First-principles data

HSE06 run on NaFeO2 (I-42d) finished: largest site-resolved magnetic moment = 3.73 μ_B, μ_0M = 0.00 T, energy change from FM to the most stable non-FM ordering = -284 meV per magnetic atom [observed: NaFeO2 (R-3m): saturation moment per atom 1.25 μB (in a saturating field, pulsed-field magnetization to 25 T); NaFeO2 (β, Pna21): ordered moment 4.2 μB (for Fe, 290 K)]
r2SCAN run on FeMoO3(AsO4) (R3, rhombohedral) finished: formation energy = -1.68 eV/atom
DD-r2SCANH with spin-orbit coupling run on Li2SnSe3 (P-31m, trigonal) finished: computed band-gap energy = 1.45 eV
r2SCAN+rVV10 run on ordered Rb0.5K0.5AuS3 (C2, monoclinic) finished: formation energy = -0.51 eV/atom
r2SCAN+rVV10 run on RbLi4Br5 (P21) finished: ρ = 3.05 g/cm³, energy relative to the most stable decomposition products = 36 meV per atom, cohesive energy = 3.22 eV/atom
r2SCAN run on TlCuF3 (P4/mmm) finished: formation energy = -1.87 eV/atom
r2SCAN+U run on CaCrF6 (R-3) finished: computed minimum direct band gap = 1.26 eV
r2SCAN run on Mn2FeO4 (I4_1/amd, tetragonal) finished: net spin moment = 0.57 μ_B/atom [observed: Mn2FeO4 (spinel): saturation moment per atom 0.221 μB]
r2SCAN run on La2YGe6 (Pmm2, orthorhombic) finished: computed band-gap energy = 0.00 eV
HSE06 run on Si2As2Te (Imm2, orthorhombic) finished: computed band-gap energy = 0.51 eV
r2SCAN run on K3Mn2Sn2 (P6/mmm, hexagonal) finished: formation energy = 0.25 eV/atom
G0W0 from r2SCAN run on Ca3InGeI5 (P3m1), start: r²SCAN finished: minimum over k of E_c(k) − E_v(k) in r2SCAN-based G0W0 = 1.56 eV, G₀W₀/r²SCAN gap difference E_g(direct) − E_g(fundamental) = 0.14 eV
r2SCAN run on Cu2TiBr6 (P-3, trigonal) finished: computed band-gap energy = 0.72 eV
r2SCAN run on Fe2Co2RhIr3 (P4/mmm) finished: ρ = 14.13 g/cm³, energy relative to the most stable decomposition products = 71 meV per atom, cohesive energy = 5.75 eV/atom, total DOS at the Fermi energy = 0.41 per eV per atom
r2SCAN+rVV10 run on K3BAs2 (C2/c, monoclinic) finished: V/N = 30.3 Å^3/atom
PBE run on Ho5Tl3 (I4/mcm, tetragonal) (remark: 4f moments left out) finished: net spin moment = 0.00 μ_B/atom
PBE run on CeW4B5 (Cmcm, orthorhombic) finished: net spin moment = 0.00 μ_B/atom
r2SCAN run on Pt4AlSi (P4/nmm, tetragonal) finished: ρ = 14.77 g/cm³, energy relative to the most stable decomposition products = 13 meV per atom, cohesive energy = 6.01 eV/atom, total DOS at the Fermi energy = 0.17 per eV per atom
r2SCAN run on La12Mg3Ni2 (I4/mmm, tetragonal) finished: net spin moment = 0.14 μ_B/atom
r2SCAN+U run on LiAuCr2O4 (P-3m1) finished: V/N = 10.3 Å^3/atom
r2SCAN run on Cu3AuSc4O12 (Pm, monoclinic) finished: V/N = 11.1 Å^3/atom
r2SCAN+D3 run on La2RhBr2 (R-3m, rhombohedral) finished: V/N = 31.0 Å^3/atom
r2SCAN run on Zr4N5 (I4/m) finished: net spin moment = 0.00 μ_B/atom
PBE run on Cs6PdPt2 (P-62m, hexagonal) finished: formation energy = 0.01 eV/atom